First-principles data

Q: What does DFT (PBEsol) give for tetragonal YIrP2 (space group I-4m2)?
A: The elastic Debye temperature θ_D is 369.1 K.

Q: What does HSE06 hybrid DFT give for cubic Zr2MoPt (space group Fm-3m) (remark: without LO-TO splitting)?
A: The maximum zone-center phonon frequency (no LO-TO splitting) is 211 1/cm.

Task: estimate the r2SCAN meta-GGA result for monoclinic SrCa5O6 (space group C2/m) (remark: without LO-TO splitting).
Answer: maximum zone-center phonon frequency (no LO-TO splitting) 479 1/cm

Task: estimate the vdW-DF-cx result for hexagonal Mg6PdIn2 (space group P-62m).
Answer: average volume per atom 21.5 A^3/atom

Task: estimate the DFT (PBEsol) result for tetragonal ordered In0.4Al0.6P (space group I-4m2) (at 3 GPa).
Answer: lowest zone-center optical phonon frequency (negative if imaginary) 53.36 1/cm

Q: What does r2SCAN+SOC give for tetragonal Sc2Te (space group I4/mmm)?
A: The E_form is -0.88 eV/atom.

Q: What does HSE06 hybrid DFT give for tetragonal CsKH2I4 (space group I422)?
A: The E_form is -0.89 eV/atom.

Q: What does PET-OMAD-S+D3(BJ) (machine-learned potential) give for rhombohedral ZrSn2N4 (space group R3m)?
A: The average volume per atom is 13.1 A^3/atom.

Task: estimate the r2SCAN+SOC result for Ga2Al2P3As (space group P3m1).
Answer: E_form -0.60 eV/atom

Task: estimate the WC result for Rb4SSe (space group P4/mmm) (+0.5% biaxial strain in the (001) plane).
Answer: average volume per atom 40.2 A^3/atom

Q: What does DFT (PBEsol) give for monoclinic Ag2B2Te2SSe (space group C2) (remark: doubtful: the cell and its end members may not have kept one structure)?
A: The ΔH_mix relative to Ag2B2S3Se (C2) and Ag2B2Te3Se (C2) is 2.798 meV atom⁻¹.

Task: estimate the PET-OMat-S (machine-learned potential) result for tetragonal ZrTiSi (space group I4/mmm) (+2.4% biaxial strain in the (001) plane) (remark: without LO-TO splitting).
Answer: maximum zone-center phonon frequency (no LO-TO splitting) 321 1/cm

Task: estimate the BLYP+SOC result for cubic ScHfIrAg (space group F-43m) (on the lattice of ScHfIrRh).
Answer: theoretical bandgap energy 0.00 eV

Q: What does LC-ωPBE give for rhombohedral Al2GaP3 (space group R3)?
A: The theoretical minimum direct band gap is 7.443 eV.

Task: estimate the r2SCAN meta-GGA result for tetragonal LaAgOSe (space group P4/nmm).
Answer: theoretical minimum direct band gap 1.674 eV

Q: What does PET-OMAD-S (machine-learned potential) give for cubic Pd3Zn (space group Pm-3m) (+0.75% biaxial strain in the (001) plane)?
A: The total energy per atom referenced to zero strain is 0.166 meV atom⁻¹ and the mean in-plane stress (negative in compression) is 0.300 GPa.

Task: estimate the r2SCAN+rVV10 result for monoclinic Sn2MgO2Cl2 (space group C2/m).
Answer: electron effective mass 0.45 m_0

Task: estimate the HSE06 hybrid DFT result for tetragonal Y2LaNi (space group P4mm).
Answer: density of electronic states g(E) within roughly 0.2 eV on either side of the Fermi level 1.178 states/eV per atom and average electron speed at the Fermi level 3.001 10⁵ m/s

Task: estimate the LAK result for hexagonal RbBaP (space group P63/mmc).
Answer: average volume per atom 33.4 A^3/atom

Task: estimate the r2SCAN meta-GGA result for trigonal ordered Sc0.5Al0.5N (space group P3m1) (at 10 GPa).
Answer: average volume per atom 11.2 A^3/atom

Q: What does HISS give for tetragonal LaYAl2 (space group P4/mmm)?
A: The density of electronic states g(E) within roughly 0.2 eV on either side of the Fermi level is 0.332 states/eV per atom, the G_H is 42.35 GPa, the Young's modulus (Voigt–Reuss–Hill average) is 102.9 GPa, the c11 is 84.49 GPa, the c12 is 48.51 GPa and the c13 is 44.89 GPa.

Q: What does HSE12+SOC give for rhombohedral scandium sesquisulfide (space group R-3)?
A: The theoretical minimum direct band gap is 3.163 eV.
Measurements on Sc2S3 (Fddd) find a band gap of 2.53 eV (powder, diffuse reflection spectroscopy).

Q: What does r2SCAN meta-GGA give for Cs3RbBr4 (space group Cmmm)?
A: The lattice parameter a is 10.23 angstrom, the b is 14.45 angstrom, the c-axis length is 5.103 angstrom, the crystal density is 3.541 g/cm^3, the mean distance to the closest neighbouring atom is 3.575 angstrom and the minimum first-shell distance around Cs is 3.613 angstrom.

Q: What does PET-MAD-S 1.6 (machine-learned potential) give for trigonal ordered ZnS0.25Te0.75 (space group P3m1)?
A: The bulk modulus B is 52 GPa.